Li5Ti3O8 in F222 by r²SCAN+U -> V/N 8.9 Å³ per atom
Heusler SnNi₂Lu by r²SCAN -> V/N 15.9 Å³ per atom; vs experiment: volume = 15.97 Å³/atom (diffraction)